First-principles data

Q: What does PBE0@PBE give for monoclinic AlInGa2Zn2O8 [Pm]?
A: The theoretical bandgap energy is 4.32 eV.

Measurements on AlIn3P4 (alloy, P63mc) find a band gap of 2.05 eV (nanostructure, 300 K, cathodoluminescence).
Q: What does DFT-PBEsol give for cubic AlIn3P4 [P-43m]?
A: The theoretical bandgap energy is 1.19 eV.

Task: estimate the revPBE result for rhombohedral MgHgS2 [R3m].
Answer: theoretical bandgap energy 0.80 eV

Task: estimate the PBE+D3(BJ) result for the CaCl2-type CaBr2 (001) surface [Pnnm] (4.3 Å slab).
Answer: theoretical bandgap energy 4.93 eV

Task: estimate the revPBE result for rhombohedral YScAl2O6 [R32].
Answer: theoretical bandgap energy 4.03 eV

Task: estimate the DFT-HSE06 result for rhombohedral SrCaSTe [R3m].
Answer: theoretical bandgap energy 2.37 eV

Task: estimate the DFT-PBE result for the orthorhombic CsCNS (100) surface [Pnma] (12.3 Å slab).
Answer: theoretical bandgap energy 4.10 eV

Q: What does DFT-PBEsol give for the (110) surface of AgSe [F-43m] (8.3 Å film)?
A: The theoretical bandgap energy is 0.00 eV.

Task: estimate the DFT-HSE06 result for a (11-20) film of LiPt (around 8 Å in thickness).
Answer: theoretical bandgap energy 0.00 eV

Q: What does DFT-PBE give for a sheet of HfZrTa2Se8?
A: The theoretical bandgap energy is 0.00 eV.

Task: estimate the WC result for MgZn2CdO4 [Pm].
Answer: theoretical bandgap energy 0.79 eV

Experimentally, bulk Co2B (I4/mcm) has a band gap of 0 eV (a metal, no gap).
Q: What does DFT (LDA) give for the tetragonal Co2B (101) surface [I4/mcm] (6.5 Å slab)?
A: The theoretical bandgap energy is 0.00 eV.

Task: estimate the optB88-vdW result for HfZrCl8 [P2].
Answer: theoretical bandgap energy 3.45 eV

Task: estimate the PBE0@PBE result for a sheet of BiOBr.
Answer: theoretical bandgap energy 4.05 eV

Task: estimate the HSE06@PBE result for the rhombohedral Li2HCl (10-10) surface [R-3m] (3.8 Å slab).
Answer: theoretical bandgap energy 4.34 eV

Task: estimate the HSE06@PBE result for a sheet of HfSSe [Cm] (1 layer).
Answer: theoretical bandgap energy 1.60 eV